Simulation summary

* rock-salt lithium chloride: DFT (LDA) calculated lowest direct band-gap energy E_dir 6.513 eV [expt.: band gap = 9.4 eV]
* ordered InSe0.75S0.25 in P3m1: PET-MAD-S 1.6+D3(BJ) (machine-learned potential) elastic tensor component C44 9.05 GPa
* RhAl2 in Fm-3m: DFT-PBEsol (remark: without LO-TO splitting) highest phonon wavenumber at q = 0 (without LO–TO splitting) 312 cm-1
* Ba2AsTaO6 in Fm-3m: MACE-MPA-0 (machine-learned potential) isotropic shear modulus μ (Hill approximation) 60.68 GPa, modulus of elasticity (Hill average) 159.1 GPa, elastic tensor component C11 203.6 GPa, elastic tensor component C12 108.9 GPa, elastic tensor component C44 71.66 GPa, Poisson's ratio (Voigt–Reuss–Hill average) 0.311
* pseudobrookite-type magnesium dititanate, sheared by +6.75% between the [010] and [001] axes: rigid-ion Morse (force field) ΔE vs. the undeformed cell 10.86 meV atom⁻¹, shear component of the stress tensor 4.496 GPa
* MgZn2Se3 in Imm2: mBJ calculated energy gap 3.29 eV
* HgBeS2 in P3m1: DFT (LDA) (remark: doubtful; without LO-TO splitting) highest phonon wavenumber at q = 0 (without LO–TO splitting) 607 cm-1
* Ti2Mo3Co3 in Amm2: DFT-PBE average volume per atom 13.9 A^3/atom
* CaMg3H8 in Immm, pressure: 6 GPa: PBE+D3(BJ) directionally averaged hole effective mass (harmonic mean) 0.764 mₑ
* ordered ZnS0.625Se0.375 in P3m1: DFT-PBEsol directionally averaged hole effective mass (harmonic mean) 0.391 mₑ
* Ag3In4Bi in Pm: PET-OMat-S (machine-learned potential) average volume per atom 24.5 A^3/atom
* MgCd2HgTe4 in Pm, +3.38% shear strain between [010] and [100]: DFT-PBE calculated energy gap 0.64 eV
* KH2PO3S in Cm, +1% (010) biaxial strain, out-of-plane dimension fixed: DFT (LDA) calculated lowest direct band-gap energy E_dir 4.399 eV
* YInN2 in P4/mmm: DFT-r2SCAN (remark: doubtful) D(E) averaged from about 0.2 eV below to about 0.2 eV above E_F 0.009 states/eV per atom
* CrTaNb2N4 in R-3m: MACE-MPA-0 (machine-learned potential) elastic tensor component C44 115.5 GPa
* NiCu2Al in F-43m, pressure: 6 GPa: rVV10 (remark: without LO-TO splitting) highest phonon wavenumber at q = 0 (without LO–TO splitting) 317 cm-1